First-principles data

Q: What does PBEsol ΔSCF, scaled to measurement give for cubic YOF (F-43m)?
A: The estimated energy of Ce³⁺'s lowest 4f-5d absorption is 3.53 eV.

Task: estimate the PBEsol ΔSCF estimate, scaled to measurement result for Br1 I1 Sr1 (Pnma).
Answer: estimated energy of Ce³⁺'s lowest 4f-5d absorption 4.04 eV

Q: What does PBEsol ΔSCF, scaled to measurement give for Sr2MgGe2O7 melilite?
A: The estimated energy of Ce³⁺'s lowest 4f-5d absorption is 3.57 eV.

Q: What does PBEsol ΔSCF estimate, scaled to measurement give for YSBr (Pmmn)?
A: The estimated energy of Ce³⁺'s lowest 4f-5d absorption is 3.19 eV.